Computed values

1. Ti3Al (space group P63/mmc), at 4.5 GPa: DFT (PBEsol) single-crystal elastic constant C44 62.94 GPa, isotropic Poisson ratio (VRH) 0.297, longitudinal acoustic velocity (polycrystalline average) 7.023 km s⁻¹, transverse wave speed cT in a polycrystalline solid 3.776 km s⁻¹, θD^el 502.9 K [lab value: Ti3Al (P63/mmc) at ambient pressure: C44 64.1 GPa (single crystal, rectangular parallelepiped resonance), Poisson's ratio 0.31 (polycrystal, 298 K), Debye temperature 495 K (polycrystal, calorimetric, specific heat)]
2. VWGe4 (space group P4/mmm): DFT (PBEsol) unit cell dimension a 3.272 Å, unit-cell edge length c 8.169 Å, ρ 9.971 g/cm3, average nearest-neighbor distance 2.643 Å